WTi2VO8 in C222, +2.4% uniaxial strain along [010] by GGA-PBEsol => lattice parameter a 5.439 Å, lattice parameter b 9.342 Å, cell parameter along the c axis 5.441 Å, ρ 5.508 g/cm3, mean nearest-neighbour (NN) spacing 1.922 Å, min. V–1NN distance 1.969 Å
SnAg₂Au in #156 by GGA-PBE => ρ 10.97 g/cm3, mean nearest-neighbour (NN) spacing 2.937 Å, lattice parameter a 3.104 Å, cell parameter along the c axis 9.643 Å, mean distance between the tin site and the 12 closest atoms 3.107 Å
ReLa₂O₅ in #85 by r²SCAN+D3(BJ) => lowest zone-center optical phonon frequency (negative if imaginary) 69.26 cm⁻¹
wurtzite AlP in #186 by GGA-PBE => volume 21 Å³ per atom
SnTiPb₂O₆ in #107, +2% [100] uniaxial strain by SevenNet-l3i5 (machine-learned potential) => E_strained − E_unstrained 3.103 meV atom⁻¹, stress along the uniaxial loading direction (positive for tension) 3.704 GPa
ordered Hf₀.₂₅Zr₀.₇₅O₂ in #221 by MACE-MPA-0 (machine-learned potential) => formation energy per atom -3.5 eV atom⁻¹
MoWCrC₂ in #160, in the unit cell of TiWMoC₂ by GGA-PBE => density of electronic states g(E) within roughly 0.2 eV on either side of the Fermi level 0.707 states/eV per atom, near-EF spin polarization 29.61 %, largest local magnetic moment (spin contribution) 0.824 Bohr magnetons, direction-averaged Drude plasma frequency 3.821 eV, unscreened plasma energy in the basal plane 4.320 eV, Drude plasma energy ħω_p along the c axis 2.543 eV
Fe₉GdGe₂ in #141 by PBE+U => volume 14 Å³ per atom
kappa-Fe3AlC in Pm-3m by GGA-PBE => density of electronic states g(E) within roughly 0.2 eV on either side of the Fermi level 0.977 states/eV per atom, near-EF spin polarization -51.19 %, largest local magnetic moment (spin contribution) 1.019 Bohr magnetons
CoMnLi₂P₂ in #115 by MACE-MPA-0 (machine-learned potential) => elastic stiffness coefficient c44 35.06 GPa, Poisson's ratio from the Hill-averaged bulk and shear moduli 0.245, speed of sound (longitudinal, polycrystalline) 5.759 km s⁻¹, polycrystalline transverse sound velocity 3.349 km s⁻¹, Debye temperature derived from elastic moduli 465.5 K
PtAl in P-6m2 by PET-OMat-S (machine-learned potential) => volume 15 Å³ per atom
GaAl₃Sb₂As₂ in #25 by HSE => calculated direct band gap 1.280 eV
VNb₃O₈ in #10 by GGA-PBE => volume 12 Å³ per atom
Ga₃Ta in #139, (001) plane strained biaxially by -1% by GGA-PBE => volume 16 Å³ per atom; vs observed: unstrained Ga3Ta (I4/mmm): volume 16.05 Å³/atom (diffraction)
SnMoN₂ in #166, at 7.5 gigapascals by WC => density of electronic states g(E) within roughly 0.2 eV on either side of the Fermi level 0.631 states/eV per atom, average vF 4.106 10⁵ m/s
AlNiIrCo in #47 by PET-OMat-S (machine-learned potential) (remark: without LO-TO splitting) => highest optical phonon frequency at Γ 336 cm⁻¹
In₂AgS₄ in #139 by GGA-PBE => lattice parameter a 4.956 Å, cell parameter along the c axis 13.42 Å, ρ 4.692 g/cm3, mean nearest-neighbour (NN) spacing 2.412 Å
InAl2NSb2 in I-4m2 by GGA-PBE => density of electronic states g(E) within roughly 0.2 eV on either side of the Fermi level 0.362 states/eV per atom
Al₄Cu in #166 by EAM (force field) (remark: without LO-TO splitting) => highest optical phonon frequency at Γ 292 cm⁻¹
NbW3Se8 in P-6m2, +2% biaxial strain in the (0001) plane by r²SCAN+rVV10 (remark: without LO-TO splitting) => highest optical phonon frequency at Γ 311 cm⁻¹
Al₂GaY₃N₆ in #156 by PET-OMat-S (machine-learned potential) => lowest zone-center optical phonon frequency (negative if imaginary) 21.52 cm⁻¹
Hf3TiN4 in Pm-3m, +1.2% uniaxial strain along [111] by WC => calculated electronic band gap 0.0 eV
Eu2HgCd in Fm-3m by DFT-LDA => average vF 4.949 10⁵ m/s, largest local magnetic moment (spin contribution) 7.055 Bohr magnetons
Sn₈AuPd in #21, (010) plane strained biaxially by -1.6% by GGA-PBEsol => distance from tin to the furthest atom in its first coordination sphere 3.038 Å, lattice strain Δd/d0 of the (010) planes 2.009 %
PtAs2 in C2/c by DFT-LDA => polycrystalline shear modulus in the Voigt-Reuss-Hill approximation 54.98 GPa, E_Hill 141.5 GPa, Poisson's ratio from the Hill-averaged bulk and shear moduli 0.287, speed of sound (longitudinal, polycrystalline) 4.304 km s⁻¹, polycrystalline transverse sound velocity 2.354 km s⁻¹
hexagonal close-packed Ni by GGA-PBEsol => volume 10 Å³ per atom; vs observed: Ni (Fm-3m): volume 10.94 Å³/atom (293 K, diffraction)
MoHfN₂O₂ in #12 by HSE => calculated direct band gap 2.033 eV
Li₂Na₂OSe in #160 by GGA-PBEsol => electron effective mass m* 0.31 m0
MgCoF₄ in #65 by GGA-PBE => ρ 3.748 g/cm3, mean nearest-neighbour (NN) spacing 2.025 Å, lattice parameter a 6.674 Å, lattice parameter b 6.694 Å, cell parameter along the c axis 3.159 Å, mean distance between the magnesium site and the 6 closest atoms 2.027 Å
AgCuAl3 in P2/m, -0.5% uniaxial strain along [100] by GGA-PBEsol => distance from aluminum to the furthest atom in its first coordination sphere 3.021 Å, strain averaged over the two transverse directions 0.350 %
hcp Li, sheared by +1.8% between the [11-20] and [1-100] axes by GGA-PBEsol => calculated electronic band gap 0.0 eV; vs observed: unstrained Li (bcc, Im-3m): band gap 0 eV (a metal, no gap)
AgLiS in #216 by MS2 => formation energy per atom -0.7 eV atom⁻¹